DFT results

Calculations on paraelectric LiNbO3 (R-3c) (biaxial ε_∥ = -3%, (0001) plane) with DFT-PBEsol yield a volume per atom of 10 Å^3/atom. In experiments on unstrained LiNbO3 (R-3c), the volume is 10.29 Å³/atom (diffraction).

Calculations on GaAlAsSb (P3m1) with DFT-PBE yield a volume per atom of 27 Å^3/atom.

Calculations on trigonal Te (P3121) with r2SCAN+D3(BJ) yield a volume per atom of 34 Å^3/atom. When it is measured, the volume is 33.94 Å³/atom (diffraction).

With SevenNet-l3i5 (machine-learned potential), we obtain for LaMoSb3 (Pbcm) a volume per atom of 26 Å^3/atom.